Computed values

According to PET-OMat-S (machine-learned potential), tetragonal La4Pb2O (I4/mmm) (uniaxial strain ∥ [100]: -1.2%) has an energy relative to the unstrained cell of 0.916 meV/atom and a uniaxial stress, positive in tension of -0.811 GPa.
According to PBEsol, monoclinic MnNi8Cu2 (C2/m) has a volume of 10.7 Å³/atom.
At the MACE-MPA-0 (machine-learned potential) level, trigonal Mg4Nb2O9 (P321) (P321 ordering, 50% unlike pairs) shows an energy relative to the P-3c1 order of 133.5 meV/atom.
According to PET-MAD-S 1.6 (machine-learned potential), monoclinic MgCd2Hg2Se5 (C2) has a volume of 28.7 Å³/atom.
According to HSE06+D3, orthorhombic CH3GeNO (Pnma) (pressurized to 4 GPa) has a lattice constant a of 7.501 Å, a lattice constant b of 5.986 Å, a lattice constant c of 6.521 Å, a density of 2.669 g/cm³, a mean distance to the nearest neighbour of 1.367 Å and a shortest distance from Ge to its first shell of neighbours of 1.503 Å. In the lab, CH3GeNO (Pnma) shows a = 8.01, b = 6.67, c = 6.97 Å (single crystal, 178 K, single-crystal X-ray diffraction, on the paper's own axes).
According to rev-vdW-DF2, SO3 (P21/c) (+1% biaxial strain in the (001) plane) has a median energy of the optical transitions of 10.10 eV, an energy relative to the unstrained cell of 0.044 meV/atom and a mean in-plane stress, positive in tension of 0.464 GPa.
At the r2SCAN level, tetragonal Ag7Au2 (I4/mmm) shows a volume of 17.3 Å³/atom.
At the HSE12s level, monoclinic Sr2LuInTe4 (P2/m) shows a calculated smallest direct gap of 0.909 eV and a median energy of the optical transitions of 4.496 eV.
According to PBEsol, monoclinic HfTiZr2Co2Si6 (Cm) has a density of 6.351 g/cm³, a mean distance to the nearest neighbour of 2.556 Å, a lattice constant a of 7.382 Å, a lattice constant b of 7.340 Å, a lattice constant c of 6.959 Å and a β of the conventional cell of 105.4 °.
According to PBEsol, Hg3Cd2S5 (R-3m) has a volume of 20.2 Å³/atom.
According to HSE06, CuAu-ordered CuAlS2 has a calculated band gap of 2.80 eV. Measurements on CuAlS2 (chalcopyrite, I-42d) find a band gap of 3.5 eV.
According to PBEsol, rhombohedral In2CO (R-3m) (biaxially strained by +0.8% in the (0001) plane) has a density of states within about 0.2 eV of the Fermi level of 0.127 states/eV per atom, an energy relative to the unstrained cell of 1.333 meV/atom and a mean in-plane stress, positive in tension of 2.004 GPa.
According to PET-OMat-S (machine-learned potential), tetragonal YSc2In2N5 (I4/mmm) has an elastic constant C44 of 111.3 GPa, a Poisson's ratio (Hill average) of 0.231, a longitudinal speed of sound in a polycrystal of 7.054 km/s, a transverse speed of sound in a polycrystal of 4.174 km/s and an elastic Debye temperature of 587.4 K.
At the HSE06 level, tetragonal Y4Co3Pt (P4/mmm) shows a net moment of 0.25 μB/atom.
According to HISS, orthorhombic FePt2Co (Pmmm) (remark: doubtful: the cell isn't fully relaxed) has a volume of 14.4 Å³/atom.
At the GFN1-xTB (tight binding) level, Ga3Al5PAs7 (Pm) (-1.6% uniaxial strain along [001]) shows an energy relative to the unstrained cell of 1.711 meV/atom and a uniaxial stress, positive in tension of -1.534 GPa.
At the r2SCAN level, orthorhombic Mn3Co3Ni2 (Immm) shows a density of states within about 0.2 eV of the Fermi level of 0.804 states/eV per atom, a spin polarisation near the Fermi level of -33.59 % and a largest spin moment on one atom of 3.436 μB.
At the HSE06 level, orthorhombic Mo2As2P (Imm2) (Imm2 ordering, 10% unlike pairs) (remark: doubtful: it includes the strain energy of another functional's geometry) shows an energy of formation of -0.34 eV/atom.
According to r²SCAN+rVV10, orthorhombic LaIrRhPt3 (Imma) has a volume of 18.0 Å³/atom.
According to MACE-MPA-0+D3(BJ) (machine-learned potential), Sc4As2Se3 (C2/m) (+1.5% uniaxial strain along [010]) has an energy relative to the unstrained cell of 1.313 meV/atom and a uniaxial stress, positive in tension of 1.303 GPa.
At the HSE06 level, cubic Pu4BiP3 (Pm-3m) shows a density of states within about 0.2 eV of the Fermi level of 0.426 states/eV per atom, a spin polarisation near the Fermi level of 92.49 % and a largest spin moment on one atom of 4.871 μB.
At the B1WC level, monoclinic Na2Se5 (C2/m) shows a volume of 24.2 Å³/atom.
According to BLYP, tetragonal Sr2InBi5 (I4/mmm) (initially I4/mmm) has a calculated band gap of 0.00 eV.
According to PBEsol+DMFT, fct CoPt has a calculated band gap of 0.00 eV. Measurements on CoPt (phase not stated) find a band gap of 0 eV (metallic, no gap).
At the HSE06 level, trigonal Hg2Cd4S3Se3 (P3m1) shows a calculated band gap of 0.97 eV.
At the r2SCAN level, trigonal ScAl6GaP8 (P3m1) shows a hole mass (harmonic mean over directions) of 0.448 m_e.
According to WC, tetragonal CaLaRh4Ge4 (P4/mmm) (remark: doubtful: it includes the strain energy of another functional's geometry) has an energy of formation of -0.87 eV/atom.
At the r2SCAN level, Ru2Ir9Co (P4/mmm) (-2.4% biaxial strain in the (001) plane) (remark: doubtful) shows a largest spin moment on one atom of 1.952 μB.
At the GAM level, monoclinic BeSb2 (P21/c) (pressurized to 5 GPa) shows a hole mass (harmonic mean over directions) of 0.238 m_e.
According to SCAN+rVV10, rhombohedral LaCsSe2 (R-3m) has a mean electron mass of 0.55 m_e.
At the WC level, In2TaNbO8 (P2) (+2.4% biaxial strain in the (010) plane) shows a calculated band gap of 3.05 eV.
At the MACE-MPA-0 (machine-learned potential) level, monoclinic Mg2Sn2PAs3 (Cc) shows a bulk modulus of 49 GPa.